Calculated properties

Q: What does HSE06 give for rhombohedral Co10Ge3O16 (R-3m)?
A: The calculated Eg^dir is 3.43 eV and the calculated band gap including spin-orbit coupling is 3.30 eV.

Q: What does HSE06 give for rhombohedral Sr2Zr7O16 (strontium zirconium oxide) (R-3)?
A: The calculated Eg^dir is 5.83 eV.

Task: estimate the HSE06 result for trigonal AlGeSe3 (P-31m).
Answer: calculated Eg^dir 2.52 eV and calculated band gap including spin-orbit coupling 2.07 eV

Q: What does HSE06 give for orthorhombic Ge3O8Sn (Immm)?
A: The calculated Eg^dir is 3.28 eV.

Task: estimate the HSE06 result for Mg2PN3 (Cc).
Answer: calculated Eg^dir 4.80 eV

Task: estimate the r2SCAN+U result for monoclinic CoGeNa2O4 (Pc).
Answer: calculated Eg^dir 2.57 eV and calculated band gap including spin-orbit coupling 2.33 eV

Task: estimate the HSE06 result for monoclinic Mg5VO6 (magnesium vanadium oxide) (C2/m).
Answer: calculated Eg^dir 3.45 eV, ρ 3.96 g cm⁻³ and formation energy with respect to competing phases 3 meV per atom

Q: What does HSE06 give for orthorhombic Cs2CeO3 (cesium cerium oxide) (Cmc21)?
A: The calculated Eg^dir is 4.05 eV.

Task: estimate the HSE06 result for rhombohedral SSe4Zn5 (R3m).
Answer: calculated Eg^dir 2.46 eV and calculated band gap including spin-orbit coupling 2.32 eV
As measured, ZnS0.2Se0.8 (P63mc) has a band gap of 2.84 eV (nanostructure, UV-vis absorption edge).

Q: What does HSE06 give for trigonal BaZn2As2 (barium zinc arsenide) (P-3m1)?
A: The calculated Eg^dir is 1.03 eV and the calculated band gap including spin-orbit coupling is 0.83 eV.
Measurements on BaZn2As2 (tetragonal ThCr2Si2-type (beta), I4/mmm) find a band gap of 0.23 eV (ceramic, four-probe dc conductivity).

Task: estimate the HSE06 result for olivine-type Ca2GeO4.
Answer: calculated Eg^dir 5.57 eV, ρ 3.54 g cm⁻³ and formation energy with respect to competing phases -44 meV per atom
Measurements on it find a density of 3.53 g/cm³ (γ, olivine type).

Task: estimate the HSE06 result for rhombohedral Mg3O6Te (R-3).
Answer: calculated Eg^dir 5.45 eV, calculated band gap including spin-orbit coupling 5.22 eV, ρ 4.48 g cm⁻³ and formation energy with respect to competing phases -54 meV per atom
Measurements on it find a density of 4.47 g/cm³ (rhombohedral Mg3O6Te type, X-ray density).

Task: estimate the HSE06 result for orthorhombic SSi (Cmc21).
Answer: calculated Eg^dir 1.13 eV

Q: What does HSE06 give for monoclinic NbO4Pr (remark: 4f levels left out)?
A: The calculated Eg^dir is 5.35 eV.

Task: estimate the HSE06 result for tetragonal Be2SeTe (P-4m2).
Answer: calculated Eg^dir 2.60 eV

Task: estimate the HSE06 result for orthorhombic H4I3NSn (Pnma).
Answer: calculated Eg^dir 2.65 eV

Q: What does HSE06 give for Ruddlesden–Popper BaIn2La2O7?
A: The calculated Eg^dir is 4.09 eV and the calculated band gap including spin-orbit coupling is 4.08 eV.

Task: estimate the HSE06 result for rhombohedral TlBiTe2 (thallium bismuth telluride) (R-3m).
Answer: calculated Eg^dir 0.76 eV and calculated band gap including spin-orbit coupling 0.00 eV

Task: estimate the r2SCAN result for 5H-BaO3V.
Answer: calculated Eg^dir 0.12 eV

Task: estimate the HSE06 result for tetragonal CuIn5Se8 (copper indium selenide) (P-42m).
Answer: calculated Eg^dir 1.12 eV and calculated band gap including spin-orbit coupling 1.05 eV
In experiments on CuIn5Se8 (P-42m), the band gap is 1.32 eV (film).

Q: What does r2SCAN+rVV10 give for AgGaGe2Se6 (Cc)?
A: The calculated Eg^dir is 1.54 eV.
Experiment gives AgGaGe2Se6 (Fdd2) an optical gap of 2.15 eV (single crystal, 300 K).

Task: estimate the HSE06 result for SiTeS (P21/c).
Answer: calculated Eg^dir 2.48 eV and calculated band gap including spin-orbit coupling 2.37 eV

Q: What does HSE06 give for hexagonal GdCl3 (gadolinium chloride) (P63/m)?
A: The calculated Eg^dir is 5.30 eV.

Task: estimate the HSE06 result for rhombohedral Ba3V2S8 (barium vanadium sulfide) (R-3m).
Answer: calculated Eg^dir 2.38 eV

Q: What does r2SCAN give for tetragonal AgGaO2 (silver gallium oxide) (I-42d)?
A: The calculated Eg^dir is 0.57 eV.
In the lab, AgGaO2 (β, cristobalite structure, Pna21) shows a band gap of 2.18 eV.

Q: What does HSE06 give for tetragonal CuHg2AlS4 (copper mercury aluminum sulfide) (I-42m)?
A: The calculated Eg^dir is 1.48 eV, the calculated band gap including spin-orbit coupling is 1.46 eV, the ρ is 5.83 g cm⁻³ and the formation energy with respect to competing phases is 19 meV per atom.

Q: What does r2SCANh give for orthorhombic YBi2TaO7 (yttrium bismuth tantalum oxide) (Imma)?
A: The calculated Eg^dir is 3.47 eV, the calculated band gap including spin-orbit coupling is 2.71 eV, the ρ is 8.49 g cm⁻³ and the formation energy with respect to competing phases is 85 meV per atom.

Q: What does HSE06+D3 give for tetragonal Ga2SeSi (I-42d)?
A: The calculated Eg^dir is 2.00 eV, the calculated band gap including spin-orbit coupling is 1.72 eV, the ρ is 4.56 g cm⁻³ and the formation energy with respect to competing phases is 54 meV per atom.

Q: What does HSE06 give for rhombohedral ScCl3 (scandium chloride) (R-3)?
A: The calculated Eg^dir is 5.35 eV.

Task: estimate the HSE06 result for monoclinic As16S17 (P2).
Answer: calculated Eg^dir 2.51 eV

Task: estimate the HSE06 result for monoclinic As3SbTe6 (P21/m).
Answer: calculated Eg^dir 0.77 eV and calculated band gap including spin-orbit coupling 0.54 eV

Q: What does HSE06 give for MgHgSn2P4 (I-4)?
A: The calculated Eg^dir is 1.35 eV.